Simulation summary

According to MACE-MPA-0 (machine-learned potential), InGaAl2O6 in Cm, no. 8 has a ΔEf of -2.46 eV atom⁻¹. At the GGA-PBEsol level, B-Ta2O5 in C2/c shows an average volume per atom of 12.0 Å^3/atom. As measured, Ta2O5 (Pmmm) has a volume of 12.73 Å³/atom (diffraction). At the r²SCAN level, VWC2 in Pmm2 (-3% biaxial strain in the (001) plane) shows an average volume per atom of 9.5 Å^3/atom. According to AM05, TaSiC2 in P3m1, no. 156 has a N(E) within ~0.2 eV of EF of 0.486 states/eV per atom and an average Fermi velocity of 3.314 10⁵ m/s.